Crystal; Space group; Case; Functional; Remark; Result; experimental value
β-Ge3N4; -; (0001) face, 7.7 Å film; PBE0@PBE; -; electron affinity χ 4.36 eV; -
niccolite (NiAs); -; neutral antisite nickel on the arsenic sublattice, 32-atom cell; r²SCAN; -; electronic DOS in a window of about ±0.4 eV centered on the Fermi energy 0.578 states/eV per atom; -
CsCl-type LiMg; -; -; PBE; -; bulk modulus B0 26 GPa; -
ZrTiH4; C2/m; Bi substituting for Zr, 1 in 4; vdW-DF-C09; -; electronic DOS in a window of about ±0.4 eV centered on the Fermi energy 0.378 states/eV per atom; -
In2 S3 Sb2 Te3; Cm, No. 8; -; PET-OMat-S+D3(BJ) (machine-learned potential); -; E_form -0.36 eV/atom; -
Cd1 S2 Zn1; P3m1, No. 156; neutral antisite cadmium on the zinc sublattice, 36-atom cell; PBEsol; -; "average outward breathing displacement of the defect's nearest neighbours 0.158 Å; maximum displacement of a host atom from its unrelaxed position 0.159 Å"; -
HfTi2N3; Immm; (010) surface, 6.5 Å film; PBE; -; "nearest-neighbor distance averaged over all atoms 2.111 Å; vertical distance between the film's topmost and bottommost nuclei 4.519 Å; min. internuclear distance 2.026 Å"; -
Co3 Mn3 Sn2; Amm2, No. 38; -; PBEsol; doubtful: it includes the strain energy of another functional's geometry; E_form 0.08 eV/atom; -
Bi1 Ge2 Sb1 Te5; Cm, No. 8; -; r²SCAN; -; computed bandgap 0.19 eV; -
Al2 S1 Se1; P3m1, No. 156; two-dimensional (2D) nanosheet, 2 layers; PBE+D3(BJ); -; energy of cleavage 0.30 J/m²; -
Au3 Cd1 In3 Pd5 Sn3; P31m, No. 157; far pair; PBEsol; -; electronic DOS in a window of about ±0.4 eV centered on the Fermi energy 0.342 states/eV per atom; -
Al2 As1 P1; R3m, No. 160; (11-20) face, 5.9 Å film; rev-vdW-DF2; -; ionization potential 5.61 eV; -
Ga1 In1 N4 O2 P2; P1, No. 1; -; revPBE; -; electron band mass 0.43 m_0; -
Al2 Ga1 In1 O6; Cm, No. 8; -; HSE06@PBE; -; "computed largest spacing between adjacent energy levels near the Fermi level 4.396 eV; computed HOMO-LUMO energy gap ΔEHL 4.396 eV"; -
hexagonal NiTe; -; neutral hydrogen interstitial, 32-atom cell, Ni-rich; r²SCAN; doubtful: it includes the strain energy of another functional's geometry; defect formation enthalpy ΔHf 1.16 eV; -
C40 HfSn2; -; (0001) face, 10.3 Å film; PBE; -; "nearest-neighbor distance averaged over all atoms 2.955 Å; vertical distance between the film's topmost and bottommost nuclei 7.984 Å; min. internuclear distance 2.892 Å"; -
Ni2H; R-3m; (11-20) surface, 6.4 Å film; LDA; -; "electronic DOS in a window of about ±0.2 eV centered on the Fermi energy 1.268 states/eV per atom; spin polarisation of the electronic states near the Fermi level -61.58 %; largest local magnetic moment (spin contribution) 0.439 Bohr magnetons"; -
SnGe3; P63mc; neutral Sn interstitial, 32-atom cell; PBE; -; electronic DOS in a window of about ±0.4 eV centered on the Fermi energy 0.223 states/eV per atom; -
C2 Nb4 P1 S1; P-6m2, No. 187; under +2.4% of biaxial strain in the (0001) plane; PBEsol; -; electronic DOS in a window of about ±0.4 eV centered on the Fermi energy 0.396 states/eV per atom; -
CdI2-type HfSe2; -; two-dimensional (2D) nanosheet, 1 layer; PBE0@PBE; -; computed bandgap 1.97 eV; bulk HfSe2 (P-3m1): band gap 1.13 eV
WMo2; I4/mmm; (110) surface, 6.7 Å film; EAM (force field); -; surface energy σ 2.32 J/m²; -
K2Ag4S3; C2/m; -; r²SCAN; -; volume per atom 22.9 A^3/atom; volume 22.82 Å³/atom (diffraction)
Nb2 S5; Pmmn, No. 59; -; rVV10; -; volume per atom 28.2 A^3/atom; -
N3 Ti1 Zr2; Immm, No. 71; -; SCAN; -; electronic DOS in a window of about ±0.4 eV centered on the Fermi energy 0.376 states/eV per atom; -
HgZnSe2; P3m1; (11-20) surface, 6.2 Å film; PBEsol; -; ionization potential 5.72 eV; -
Al1 Ga1 Lu2 O6; R3, No. 146; -; MS2; doubtful: it includes the strain energy of another functional's geometry; formation energy referenced to the R32 phases of LuAlO3 and LuGaO3 -3.891 meV/atom; -
S4 Se1 Sn4 Te3; R3m, No. 160; neutral antisite tin on the tellurium sublattice, 24-atom cell; r2SCAN+D3(BJ); -; electronic DOS in a window of about ±0.4 eV centered on the Fermi energy 0.316 states/eV per atom; -
LuAlO3; R3c; (11-20) surface, 10.5 Å film; PBE; -; surface energy σ 1.28 J/m²; -
Si2GeSn; R3m; (11-20) surface, 10.3 Å film, hydrogen-capped; r²SCAN; -; electron affinity χ 3.37 eV; -
B1 In1 P2; -; film with its surfaces parallel to the (11-20) planes, about 7 Å thick (on the ordered crystal's own axes), with N for the outermost P; PBEsol; -; electron affinity χ 4.12 eV; -
Hf1 S4 Zr1; P21/c, No. 14; (010) face, 9.4 Å film; HSE06@PBE; -; computed bandgap 1.83 eV; -
Pd6ZnPb; P4/mmm; neutral Pd vacancy (site 2 of 2), 32-atom cell; r²SCAN; -; electronic DOS in a window of about ±0.4 eV centered on the Fermi energy 0.749 states/eV per atom; -